First-principles data

PBEsol+U gives the barium strontium titanium oxide Ba$_{2}$SrTi$_{3}$O$_{9}$ (P4mm, No. 99) a hole mass (harmonic mean over directions) of 1.245 m_e.

PET-OMat-S (machine-learned potential) gives PbTaTe3 (P63/mmc) (remark: without LO-TO splitting) a highest zone-center phonon frequency of 169 cm-1.

LDA (VWN) predicts that a two-dimensional crystal of tantalum sulfide TaS$_{2}$ has a density of states within about 0.2 eV of the Fermi level of 0.768 states/eV per atom.

GGA-PBEsol gives GeTi$_{3}$O$_{8}$ (P2/m, No. 10) a hole mass (harmonic mean over directions) of 1.973 m_e.

SevenNet-0 (machine-learned potential) predicts that the zirconium tungsten molybdenum nitride ZrW$_{2}$MoN$_{4}$ (P2/m, No. 10) (remark: without LO-TO splitting) has a highest zone-center phonon frequency of 653 cm-1.

GGA-PBE gives the indium scandium aluminum nitride In$_{2}$ScAlN$_{4}$ (I$\bar{4}$2m, No. 121) (on the lattice of In2GaAlN4) (remark: doubtful) a hole mass (harmonic mean over directions) of 2.620 m_e.

revPBE+D3(BJ) predicts that SnGe3 (P3m1) (+1.5% biaxial strain in the (11-20) plane) has a density of states within about 0.2 eV of the Fermi level of 0.075 states/eV per atom.

GGA-PBE gives the aluminum tantalum oxide AlTaO$_{4}$ (P$\bar{4}$m2, No. 115) (on the lattice of ScTaO4) a theoretical smallest direct gap of 2.539 eV.

LDA predicts that cubic CsPbBr3 (Pm-3m) has a density of 4.969 g/cm³, a mean distance to the nearest neighbour of 3.133 Å, a lattice constant a of 5.786 Å and a shortest distance from Pb to another atom of 2.893 Å. When it is measured, a = 5.874 Å (cubic perovskite). When CsPbBr3 (orthorhombic, Pnma) is measured, the density is 4.87 g/cm³ (300 K).

GGA-PBEsol predicts that the mercury tin sulfide HgSnS$_{2}$ (P4mm, No. 99) (remark: doubtful) has a density of states within about 0.2 eV of the Fermi level of 0.203 states/eV per atom.

MACE-MPA-0 (machine-learned potential) gives ordered Si$_{0.5}$Ge$_{0.5}$ (R3m, No. 160) (remark: without LO-TO splitting) a highest zone-center phonon frequency of 403 cm-1. Measurements on Si0.5Ge0.5 (diamond-type random alloy, Fd-3m) find a highest zone-centre phonon of 490 cm⁻¹ (film, 300 K, Raman scattering).

GGA-PBE predicts that ordered Sc$_{0.875}$In$_{0.125}$N (P2/m, No. 10) (at 3 GPa) has a longest distance from Sc to its first shell of neighbours of 2.275 Å and a change in volume of -1.488 %.

GGA-PBEsol predicts that elpasolite Cs$_{2}$NaLaCl$_{6}$ has a volume of 32 Å³/atom.

GGA-PBEsol gives the Ir-Pt compound IrPt (R$\bar{3}$m, No. 166) (-1.5% biaxial strain in the (10-10) plane) a density of states within about 0.2 eV of the Fermi level of 1.234 states/eV per atom, a mean Fermi velocity of 5.132 10⁵ m/s, an energy relative to the unstrained cell of 11.46 meV/atom and a mean in-plane stress, positive in tension of -8.657 GPa.

optB88-vdW gives the yttrium boride YB$_{6}$ (Pm$\bar{3}$m, No. 221) (remark: doubtful) a shear modulus (Hill average) of 79.27 GPa, an elastic constant C44 of 35.14 GPa, a Poisson's ratio (Hill average) of 0.300, a longitudinal speed of sound in a polycrystal of 8.631 km/s, a transverse speed of sound in a polycrystal of 4.612 km/s and an elastic Debye temperature of 717.0 K. Experimentally, it has a Debye temperature of 706 K (CaB6-type cubic, single crystal, calorimetric, low-temperature specific heat).

PBE0@PBE predicts that SnSi$_{2}$O$_{6}$ (C2, No. 5) (-0.8% biaxial strain in the (001) plane) has a theoretical smallest direct gap of 6.216 eV.

HSE06@PBE gives Ruddlesden-Popper Ba$_{2}$ZrO$_{4}$ a theoretical band gap of 5.0 eV.

HSE03 gives TiO2 (Pnma) (+0.75% shear strain between [100] and [010]) a theoretical band gap of 4.5 eV. When unstrained TiO2 (phase not stated) is measured, the band gap is 3.0 eV (bulk).

GGA-PBEsol gives the rubidium lanthanum tin oxide RbLaSn$_{2}$O$_{6}$ (I$\bar{4}$2m, No. 121) a volume of 13 Å³/atom.

LDA gives the indium scandium aluminum oxide In$_{2}$ScAlO$_{6}$ (Cm, No. 8) (-1% uniaxial strain along [100]) a mean electron effective mass of 0.29 m_e.

r²SCAN predicts that Ba$_{2}$LaSbO$_{6}$ (R$\bar{3}$, No. 148) (-1% biaxial strain in the (0001) plane) has a hole mass (harmonic mean over directions) of 7.475 m_e, an energy relative to the unstrained cell of 2.091 meV/atom and a mean in-plane stress, positive in tension of -2.063 GPa.

r²SCAN gives chalcopyrite LiInSe$_{2}$ a lattice constant a of 5.987 Å, a lattice constant c of 11.73 Å, a density of 4.417 g/cm³ and a mean distance to the nearest neighbour of 2.563 Å. As measured, LiInSe2 (I-42d) has a = 5.807, c = 11.81 Å (powder). As measured, LiInSe2 (orthorhombic, Pna21) has a density of 4.47 g/cm³.

RPBE gives the platinum silicide Pt$_{2}$Si$_{3}$ (P6$_{3}$/mmc, No. 194) a density of states within about 0.2 eV of the Fermi level of 0.311 states/eV per atom.

GFN1-xTB (tight binding) predicts that NbMoS3Se (P3m1) (remark: doubtful: it relaxed to a cell whose proportions differ from the given one's by over 8%) has a density of states within about 0.2 eV of the Fermi level of 0.754 states/eV per atom.